{"compound": "TaFe", "space_group": "Pm-3m", "system": "spins up-up-down-down", "method": "WC", "electronic density of states near the Fermi level (within about 0.4 eV) [states/eV per atom]": 1.040, "largest single-site spin moment (m_max) [Bohr magnetons]": 0.988}
{"compound": "MgNiPtIn", "space_group": "P4/mmm", "method": "DFT (PBEsol)", "electronic density of states near the Fermi level (within about 0.4 eV) [states/eV per atom]": 0.398}
{"compound": "CaNi2Pd2Al6", "space_group": "Amm2", "method": "r²SCAN-L", "electronic density of states near the Fermi level (within about 0.4 eV) [states/eV per atom]": 0.379}
{"compound": "Pt₂S₂SeTe", "space_group": "P2₁/m", "method": "DFT (LDA)", "electronic density of states near the Fermi level (within about 0.4 eV) [states/eV per atom]": 0.234}
{"compound": "Mo₃VSe₃Te₅", "space_group": "P3m1", "system": "at 6 gigapascals", "method": "hybrid DFT (HSE06)", "electronic density of states near the Fermi level (within about 0.4 eV) [states/eV per atom]": 0.051, "near-E_F spin polarization [%]": 31.11, "largest single-site spin moment (m_max) [Bohr magnetons]": 1.302}
{"compound": "ScCrO₄", "space_group": "Cmcm", "method": "DFT (LDA)", "electronic density of states near the Fermi level (within about 0.4 eV) [states/eV per atom]": 0.421, "near-E_F spin polarization [%]": 86.26, "largest single-site spin moment (m_max) [Bohr magnetons]": 0.851}
{"compound": "silver gallium telluride (AgGaTe₂)", "space_group": "Amm2", "method": "DFT (LDA)", "electronic density of states near the Fermi level (within about 0.4 eV) [states/eV per atom]": 0.281}
{"compound": "NbW5Mo2", "space_group": "P4/mmm", "method": "optB88-vdW", "electronic density of states near the Fermi level (within about 0.4 eV) [states/eV per atom]": 0.472}
{"compound": "Au₂InSb", "space_group": "Pm", "method": "optB88-vdW", "electronic density of states near the Fermi level (within about 0.4 eV) [states/eV per atom]": 0.401}
{"compound": "MgNi₂", "space_group": "Pnma", "method": "DFT (r2SCAN)", "electronic density of states near the Fermi level (within about 0.4 eV) [states/eV per atom]": 0.914}
{"compound": "Ga₂Al₆N₄Sb₃As", "space_group": "Cm", "method": "DFT (r2SCAN)", "electronic density of states near the Fermi level (within about 0.4 eV) [states/eV per atom]": 0.228}
{"compound": "Hf₆MoCo₅", "space_group": "Immm", "method": "DFT (PBEsol)", "electronic density of states near the Fermi level (within about 0.4 eV) [states/eV per atom]": 0.779, "near-E_F spin polarization [%]": 0.58, "largest single-site spin moment (m_max) [Bohr magnetons]": 0.509}
{"compound": "Mo₄Ru₆CoNi", "space_group": "Cm", "method": "DFT (PBEsol)", "electronic density of states near the Fermi level (within about 0.4 eV) [states/eV per atom]": 1.028}
{"compound": "Lu2Br5", "space_group": "P21/m", "system": "+3% uniaxial strain along [010]", "method": "rVV10", "remark": "doubtful: the average over energy may be far from the value at the Fermi level itself, and can even change the other way", "electronic density of states near the Fermi level (within about 0.4 eV) [states/eV per atom]": 0.371}
{"compound": "HfNi₆Ge₆", "space_group": "P6/mmm", "system": "+1.5% biaxial strain parallel to (0001), zero out-of-plane strain", "method": "HSE12s+SOC", "electronic density of states near the Fermi level (within about 0.4 eV) [states/eV per atom]": 0.409}
{"compound": "oxyvanite (trivanadium pentoxide)", "method": "GAM", "electronic density of states near the Fermi level (within about 0.4 eV) [states/eV per atom]": 0.626, "near-E_F spin polarization [%]": 99.85, "largest single-site spin moment (m_max) [Bohr magnetons]": 1.827, "experiment": "V3O5 (P2/c): ordered moment 1.05 μB (for V, 1.5 K, neutron powder diffraction)"}